DFT results

crystal & symmetry & system & theory & remark & calculated energy band gap [eV] & experiment \\
\hline
NaCl-type PuBi & - & - & DFT-LDA & not the ground state & 0.00 & - \\
HfZrSn & P$\bar{6}$2m & (10$\bar{1}$0) surface plane, 20.0 Å film & HSE06 hybrid DFT & - & 0.00 & - \\
MgSn$_4$ZnO$_6$ & Cm & 2D slab, 1 layer & HSE06+D3 & - & 3.24 & - \\
YRhZn$_4$ & F$\bar{4}$3m & - & HSE06 hybrid DFT & - & 0.51 & - \\
AgZnCdGaTe$_4$ & Pm & - & HSE12 & - & 0.32 & - \\
IrCo$_4$Al$_5$ & Cmmm & (100) surface plane, 8.1 Å film & OFR2 & - & 0.00 & - \\
fergusonite LaNbO$_4$ & - & (110) surface plane, 14.6 Å film & HSE06 hybrid DFT & - & 5.33 & bulk LaNbO4 (monoclinic fergusonite, C2/c): band gap = 4.35 eV (powder, UV-vis diffuse reflectance) \\
TiW$_2$ & I4/mmm & - & MVS & - & 0.00 & - \\
SrSnS2F & P4/nmm & (100) surface, 7.8 Å film & HSE06 hybrid DFT & - & 1.66 & - \\
InGa$_3$Sc$_2$N$_6$ & R3 & - & HSE06 hybrid DFT & - & 3.01 & - \\
GeSb$_2$Te$_4$ & R3m & 2D slab, 2 layers & HSE06 hybrid DFT & doubtful: the gap is so narrow that the bands may be crossed or inverted & 0.07 & - \\
double perovskite Sr$_2$CuWO$_6$ & - & (100) surface plane, 5.4 Å film & HSE06 hybrid DFT & - & 2.24 & - \\